Computed values

crystal & space group & case & functional & result & experiment \\
\hline
Lu$_2$Ni$_3$Si$_5$ & Ibam, orthorhombic & +2% [010] uniaxial strain & PBE & unit-cell edge length a 9.483 Å; b-axis length 11.17 Å; c 5.586 Å; density 7.481 g/cm^3; average nearest-neighbour interatomic distance 2.392 Å; shortest Si–neighbor distance in the first coordination shell 2.238 Å & Lu2Ni3Si5 (Ibam): a = 9.604, b = 11.014, c = 5.512 Å (powder, X-ray diffraction, on the paper's own axes) \\
Ge$_3$Ga$_2$Te$_6$ & R3m, rhombohedral & +1% equibiaxial strain in (0001) & rev-vdW-DF2 & unit-cell edge length a 4.153 Å; c 60.74 Å; density 6.165 g/cm^3; average nearest-neighbour interatomic distance 2.831 Å; shortest Te–neighbor distance in the first coordination shell 2.810 Å; longest Te bond length in the first coordination shell 2.990 Å & - \\
HfZr$_3$O$_8$ & Amm2, orthorhombic & +3% equibiaxial strain in (010) & PBEsol & unit-cell edge length a 3.686 Å; b-axis length 6.995 Å; c 10.64 Å; density 7.023 g/cm^3; average nearest-neighbour interatomic distance 2.056 Å; shortest Zr–neighbor distance in the first coordination shell 2.040 Å & - \\
Ba4CoPd4Si5 & Cmcm & - & PBE & unit-cell edge length a 4.319 Å; b-axis length 31.33 Å; c 9.698 Å & - \\
NbMoN2 & P-3m1 & -3% biaxial strain in the (0001) plane & PBEsol & unit-cell edge length a 2.841 Å; c 11.16 Å; density 9.231 g/cm^3; average nearest-neighbour interatomic distance 2.136 Å; shortest Mo–neighbor distance in the first coordination shell 2.111 Å; longest Mo bond length in the first coordination shell 2.156 Å & - \\
Li$_3$Ag$_3$PAs & P3m1, trigonal & external pressure of 5 GPa & PBEsol & unit-cell edge length a 4.290 Å; c 7.604 Å; density 6.169 g/cm^3; average nearest-neighbour interatomic distance 2.486 Å; shortest Li–neighbor distance in the first coordination shell 2.443 Å; longest Li bond length in the first coordination shell 2.888 Å & - \\
HfVGa$_4$ & Pmmm, orthorhombic & - & PBE & unit-cell edge length a 2.858 Å; b-axis length 4.061 Å; c 8.653 Å; density 8.405 g/cm^3; average nearest-neighbour interatomic distance 2.635 Å & - \\
Ta$_6$NbC$_7$ & R$\bar{3}$m, rhombohedral & external pressure of 6 GPa & r2SCAN & unit-cell edge length a 3.143 Å; c 53.88 Å; density 13.65 g/cm^3; average nearest-neighbour interatomic distance 2.219 Å; shortest C–neighbor distance in the first coordination shell 2.209 Å; longest C bond length in the first coordination shell 2.234 Å & - \\
AlB$_2$N$_3$ & Fmm2, orthorhombic & - & r2SCAN+rVV10 & unit-cell edge length a 6.349 Å; b-axis length 8.124 Å; c 4.668 Å; density 2.500 g/cm^3; average nearest-neighbour interatomic distance 1.512 Å & - \\
monoclinic AlNbO4 & C2/m & -4.5% biaxial strain in the (001) plane & PBE & unit-cell edge length a 11.70 Å; b-axis length 3.622 Å; c 6.770 Å; density 4.458 g/cm^3; average nearest-neighbour interatomic distance 1.821 Å; shortest Al–neighbor distance in the first coordination shell 1.781 Å & AlNbO4 (C2/m): a = 12.156, b = 3.735, c = 6.489 Å (X-ray powder diffraction, on the paper's own axes) \\
WMoAsP & Pmm2, orthorhombic & +3% [010] uniaxial strain & PBE & unit-cell edge length a 3.253 Å; b-axis length 13.58 Å; c 5.644 Å; density 10.28 g/cm^3; average nearest-neighbour interatomic distance 2.511 Å; shortest W–neighbor distance in the first coordination shell 2.467 Å & - \\
BaSrAl$_8$ & Cmmm, orthorhombic & - & PBE & unit-cell edge length a 6.373 Å; b-axis length 11.31 Å; c 6.409 Å; density 3.169 g/cm^3; average nearest-neighbour interatomic distance 2.837 Å & - \\
CrV$_2$CSi & Cmcm, orthorhombic & - & PBE & unit-cell edge length a 2.903 Å; b-axis length 10.40 Å; c 7.623 Å & - \\
δ-MoN & P63mc & +0.75% biaxial strain in the (0001) plane & r2SCAN & unit-cell edge length a 5.792 Å; c 5.614 Å; density 8.955 g/cm^3; average nearest-neighbour interatomic distance 2.147 Å; shortest Mo–neighbor distance in the first coordination shell 2.134 Å; longest Mo bond length in the first coordination shell 2.228 Å & unstrained MoN (hexagonal): density = 9.18 g/cm³ (theoretical (full) density); unstrained MoN (hexagonal, N superlattice, P63mc): a = 5.725, c = 5.608 Å \\
CaCuMnF$_6$ & P$\bar{3}$1c, trigonal & - & PBE+U & unit-cell edge length a 5.433 Å; c 9.800 Å & - \\
MgCdTe$_2$ & P3m1, trigonal & external pressure of 2 GPa & PBEsol & unit-cell edge length a 4.505 Å; c 7.349 Å; density 5.039 g/cm^3; average nearest-neighbour interatomic distance 2.751 Å; shortest Te–neighbor distance in the first coordination shell 2.740 Å; longest Te bond length in the first coordination shell 2.774 Å & - \\
Pb$_2$Si & Imm2, orthorhombic & external pressure of 4 GPa & PBEsol & unit-cell edge length a 4.346 Å; b-axis length 13.23 Å; c 6.346 Å; density 8.055 g/cm^3; average nearest-neighbour interatomic distance 2.655 Å & - \\
moissanite-6H (SiC) & - & -1.5% [0001] uniaxial strain & PBEsol & unit-cell edge length a 3.089 Å; c 14.92 Å; density 3.240 g/cm^3; average nearest-neighbour interatomic distance 1.876 Å; shortest C–neighbor distance in the first coordination shell 1.874 Å; longest C bond length in the first coordination shell 1.887 Å & unstrained SiC (6H, P63mc): density = 3.21 g/cm³ (calculated from cell, X-ray); unstrained SiC (α, 6H, P63mc): a = 3.073, c = 15.07 Å \\
Ir$_2$Pd & I4/mmm, tetragonal & -2% [001] uniaxial strain & PBE & unit-cell edge length a 2.773 Å; c 11.46 Å; density 18.50 g/cm^3; average nearest-neighbour interatomic distance 2.693 Å; shortest Ir–neighbor distance in the first coordination shell 2.652 Å; longest Ir bond length in the first coordination shell 2.780 Å & - \\
Tm$_5$Ni$_6$In$_{11}$ & Cmmm, orthorhombic & - & PBE & unit-cell edge length a 14.40 Å; b-axis length 14.63 Å; c 4.265 Å & - \\
Ge$_5$Si$_3$ & Cm, monoclinic & +4.5% [100] uniaxial strain & PBEsol & unit-cell edge length a 13.69 Å; b-axis length 3.936 Å; c 6.794 Å; density 4.135 g/cm^3; average nearest-neighbour interatomic distance 2.419 Å; shortest Si–neighbor distance in the first coordination shell 2.387 Å & - \\
Ti$_3$VC$_2$N$_2$ & R3m, rhombohedral & -1.5% equibiaxial strain in (0001) & PBEsol & unit-cell edge length a 2.936 Å; c 29.41 Å; density 5.593 g/cm^3; average nearest-neighbour interatomic distance 2.080 Å; shortest Ti–neighbor distance in the first coordination shell 2.071 Å; longest Ti bond length in the first coordination shell 2.120 Å & - \\
HfZrSnS$_6$ & P3m1, trigonal & - & PBE & unit-cell edge length a 4.474 Å; c 11.33 Å; density 4.910 g/cm^3; average nearest-neighbour interatomic distance 2.638 Å & - \\
pyrochlore Pb$_2$Ta$_2$O$_7$ & Fd$\bar{3}$m, cubic & external pressure of 6 GPa & PBE & unit-cell edge length a 10.68 Å; density 9.680 g/cm^3; average nearest-neighbour interatomic distance 2.085 Å; shortest O–neighbor distance in the first coordination shell 1.999 Å; longest O bond length in the first coordination shell 2.313 Å; (V − V$_0$)/V$_0$ -3.505 % & - \\